HSE06 run on KAuC2 (P4/mmm), (110) surface, 9.0 Å film finished: ionization energy = 5.51 eV
optB88-vdW run on GaAl5 (P-6m2) (remark: doubtful: it includes the strain energy of another functional's geometry) finished: formation energy per atom = 0.05 eV per atom
HSE06 run on LaRh2Zn5 (Immm), (010) surface, 3.7 Å film finished: vacuum work function = 3.80 eV
WC run on Cu4TeSeS2 (P1) (remark: doubtful: it includes the strain energy of another functional's geometry) finished: enthalpy of mixing ΔH_mix from the Cmc21 end members Cu2TeS and Cu2SeS = 0.285 meV atom⁻¹
HSE06 run on Sr2FeTaO6 (Fm-3m), F substituting for O, 1 in 24 (remark: not the ground state; doubtful: the run may have ended in a false, metastable or unconverged electronic or spin state) finished: calculated widest gap in the density of states around EF = 2.481 eV, calculated E_LUMO − E_HOMO = 0.000 eV, largest atomic spin magnetic moment = 4.114 μ_B; vs lab value: Sr2FeTaO6 (alloy, Pnma): band gap 2.08 eV (nanostructure, diffuse reflectance)
r²SCAN+D3(BJ) run on zinc monoselenide (Pmmn), (010) surface, 12.3 Å film finished: electron affinity = 3.68 eV; vs lab value: ZnSe (F-43m): electron affinity 3.9 eV
r2SCAN run on TaCo2Ni (P4/mmm), V_Ni[0] defect, 32-atom cell, from the pure elements finished: defect formation enthalpy ΔHf = 2.55 eV
LDA run on Zr6AgIn (Pm-3), Ga substituting for In, 1 in 4 finished: density of states within about 0.4 eV of the Fermi energy = 1.007 states/eV per atom
N12 run on HfCoIn5 (P4/mmm), V_In[0] defect (12-fold site), 28-atom cell, from the pure elements (remark: doubtful: it includes the strain energy of another functional's geometry) finished: defect formation enthalpy ΔHf = 0.65 eV
r2SCAN run on CrB-type nickel monoboride, Se_B defect, 1 in 12 finished: a-axis lattice constant = 3.039 Å, cell parameter along the b axis = 7.411 Å, c lattice constant = 3.031 Å, average nearest-neighbor distance at the 2-coordinate dopant site = 2.098 Å, ΔV_atom/V_atom = 8.049 %
r²SCAN+D3(BJ) run on TaRuRhGe (I-4m2), (100) surface, 4.0 Å film finished: surface formation energy = 2.71 J m-2
DD-RSH-CAM run on Zn2TiO4 (P4322), P substituting for Zn (4-fold site), 1 in 8 finished: calculated widest gap in the density of states around EF = 2.047 eV, calculated E_LUMO − E_HOMO = 2.047 eV, total spin moment per cell = 1 μ_B, largest atomic spin magnetic moment = 0.370 μ_B; vs lab value: undoped Zn2TiO4 (cubic inverse spinel, Fd-3m): optical gap 3.44 eV (direct Tauc plot, phase assigned within multiphase powder, diffuse reflectance Tauc plot)
PBEsol run on Sr5Si4 (C2/m) finished: Debye temperature derived from elastic moduli = 293.6 K
HSE06 run on MgSnGe2O7 (C2), S substituting for O (site 3 of 4), 7.14% S (remark: doubtful: the cell's symmetry or starting geometry may have kept it from a lower structure) finished: calculated widest gap in the density of states around EF = 3.618 eV, calculated E_LUMO − E_HOMO = 3.618 eV
r²SCAN+rVV10 run on La2Ni2Au (Cmmm), (110) surface, 11.3 Å film finished: density of states within about 0.2 eV of the Fermi energy = 0.802 states/eV per atom
PBEsol run on K2Cr3O10 (P21/c) finished: a-axis lattice constant = 7.443 Å, cell parameter along the b axis = 17.63 Å, c lattice constant = 9.621 Å